DFT results

| formula | symmetry | case | experiment | theory | remark | result |
|---|---|---|---|---|---|---|
| AlAs | - | -1.2% uniaxial strain along [001] | unstrained AlAs (F-43m): electronic permittivity = 8.16, refractive index = 2.95 (at 850 nm) | DFT-PBE | - | lowest optical phonon at the zone centre (negative if imaginary) 346.6 cm⁻¹; mean electronic relative permittivity 9.516; long-wavelength refractive index (mean over directions) 3.085 |
| α-CsCl | Pm-3m | +0.75% biaxial strain in the (001) plane | CsCl (Pm-3m): highest zone-centre phonon = 101 cm⁻¹ (film, far-infrared transmission) | DFT-PBE | without LO-TO splitting | top optical phonon 71 cm-1 |
| Pb2FeTaO6 | Fm-3m | no spin | - | optB86b-vdW+U | - | computed band gap 0.00 eV |
| Pb3HfTi2O9 | Pm | - | - | DFT (LDA) | doubtful: it includes the strain energy of another functional's geometry | energy of formation -2.72 eV/atom |
| Ba2BiPbS6 | C2/m | - | - | DFT-PBEsol | - | volume 28.0 Å³/atom |
| K2LiLuCl6 | R-3m | - | - | DFT-r2SCAN | - | volume 26.6 Å³/atom |
| willemite-II Si3N4 | I-43d | -1.5% biaxial strain in the (111) plane | unstrained Si3N4 (c (cubic), Fd-3m): band gap = 4.8 eV | DFT-PBE | - | computed smallest direct gap 4.186 eV |
| Sc2S3 | C2/m | +0.5% uniaxial strain along [010] | unstrained Sc2S3 (Fddd): band gap = 2.78 eV | DFT-PBEsol | - | computed smallest direct gap 1.455 eV |